Computed values

## intermetallic MnCu (P6_3/mmc, hexagonal)
PBE results
maximum atomic magnetic moment μ_max: 2.84 μ_B
saturation magnetic polarisation Js: 0.00 T
magnitude of the spin polarisation of the Fermi-level density of states: 0.0 %
FM stabilisation energy against the most favourable competing order: -249.1 meV per magnetic atom

## intermetallic CePtBi (P6_3mc, hexagonal)
r2SCAN results
G: 36 GPa
elastic modulus (E): 93 GPa

## Ca3Al2P4 (calcium aluminum phosphide) (C2/c, monoclinic)
r2SCAN+rVV10 results
calculated density: 2.49 g/cm³
energy above the lowest-energy combination of other phases: -35 meV/atom
atomisation energy per atom: 4.34 eV per atom
lab value: density 2.474 g/cm³ (monoclinic, 200 K, calculated from X-ray cell)

## Cs2PtAu2(CN)4 (C2/m, monoclinic)
r2SCANh results
calculated lowest direct bandgap: 3.71 eV
calculated band-gap energy (incl. SOC): 3.46 eV
calculated density: 4.67 g/cm³
energy above the lowest-energy combination of other phases: 204 meV/atom

## cubic perovskite KMgH3
r2SCAN results
mean atomic volume: 12.7 Å³/atom
lab value: volume 13.04 Å³/atom (diffraction)

## Cs2Pb2O3 (cesium lead oxide) (I2_13, cubic)
r2SCAN results
mean atomic volume: 27.1 Å³/atom

## Li4CrBr6F (F-43m, cubic)
r2SCAN+U results
calculated density: 3.17 g/cm³
energy above the lowest-energy combination of other phases: 63 meV/atom

## intermetallic TiInSn (Pbam, orthorhombic), NM calculation
r2SCAN results
mean atomic volume: 22.1 Å³/atom